Computed values

| formula | space group | case | lab value | method | result |
|---|---|---|---|---|---|
| ZnIn22SnO32 | P-42m | - | - | DFT (PBEsol) | cell volume per atom 14 Å^3/atom |
| monoclinic Y4ZrRh2N | #15 | (31-1) facet | - | DFT (PBEsol) | workfunction 3.0 eV |
| monoclinic BaCu3AuTe2 | #11 | - | - | r2SCAN meta-GGA | cell volume per atom 23 Å^3/atom |
| C40 tantalum disilicide | #180 | - | shear modulus 151 GPa (295 K, resonant ultrasound spectroscopy), Young's modulus 359 GPa (295 K, resonant ultrasound spectroscopy) | r2SCAN+rVV10 | shear modulus 160 GPa; Young's modulus 378 GPa |